DFT results

Ti3N [R-3c], V substituting for Ti, 1 in 24
functional: DFT-r2SCAN
density of states within about 0.4 eV of the Fermi energy: 0.715 states/eV per atom

Ca₂ScPt₄Al₃ [P4̄m2], neutral Sc antisite on the Al site (Sc(Al)) (8-fold site), supercell of 30 atoms
functional: DFT-PBEsol
density of states within about 0.4 eV of the Fermi energy: 0.529 states/eV per atom

Ca₃Cu₈Ga₃ [P1̄], Sc replacing Ca (Sc(Ca)) (15-fold site), 1 out of 6
functional: DFT-r2SCAN
density of states within about 0.4 eV of the Fermi energy: 0.414 states/eV per atom

YCo₂P₂ [P3̄m1]
functional: DFT-HSE06
density of states within about 0.4 eV of the Fermi energy: 0.438 states/eV per atom

Ta₂Mo₁₃ [P1̄], neutral Mo vacancy (V(Mo)) (site 4 of 7), supercell of 30 atoms
functional: GAM
density of states within about 0.4 eV of the Fermi energy: 0.616 states/eV per atom

Zn₂Pt₁₉Ag₁₅ [P1], near configuration
functional: BEEF-vdW
density of states within about 0.4 eV of the Fermi energy: 0.691 states/eV per atom

HfTiGaC [P-3m1]
functional: DFT-r2SCAN
density of states within about 0.4 eV of the Fermi energy: 0.336 states/eV per atom

rock-salt scandium monoselenide [Fm3̄m], Zr replacing Sc (Zr(Sc)), 1 out of 16
functional: DFT-r2SCAN
density of states within about 0.4 eV of the Fermi energy: 0.636 states/eV per atom

ScZr₃Zn₈ [P3m1], neutral Zn antisite on the Zr site (Zn(Zr)) (next to 3 Sc, 12 Zn and 1 Zr), supercell of 36 atoms
functional: DFT-HSE06
density of states within about 0.4 eV of the Fermi energy: 0.584 states/eV per atom

Hf₃Rh₂In₃ [P31m], Sn replacing In (Sn(In)), 1 out of 18
functional: DFT-HSE06
density of states within about 0.4 eV of the Fermi energy: 0.333 states/eV per atom

β-cobalt
functional: AM05
density of states within about 0.4 eV of the Fermi energy: 1.149 states/eV per atom
near-EF spin polarization: -62.00 %
largest local spin magnetic moment μ_spin: 1.610 Bohr magnetons
observed: Co (cubic close-packed (fcc), nanocrystalline, Fm-3m): ordered moment 1.8 μB (film, 21.6 nm, for Co, 300 K, SQUID magnetometry)

LaGa2Si2 [P-3m1], Sb substituting for Si, 1 in 18
functional: DFT-HSE06
density of states within about 0.4 eV of the Fermi energy: 0.313 states/eV per atom

CaTi₂O₄ [Cmcm], Ba replacing Ca (Ba(Ca)), 25% Ba doping
functional: AM05
density of states within about 0.4 eV of the Fermi energy: 0.435 states/eV per atom

ScRh₃Si₇ [R3̄c], Al replacing Si (Al(Si)) (9-fold site), 1 out of 28
functional: DFT-r2SCAN
density of states within about 0.4 eV of the Fermi energy: 0.094 states/eV per atom

IrAl3 [P63/mmc], Co substituting for Ir, 12.5% Co
functional: DFT-PBEsol
density of states within about 0.4 eV of the Fermi energy: 0.226 states/eV per atom

TiTaIr₂ [P4/mmm]
functional: DFT-r2SCAN
density of states within about 0.4 eV of the Fermi energy: 0.520 states/eV per atom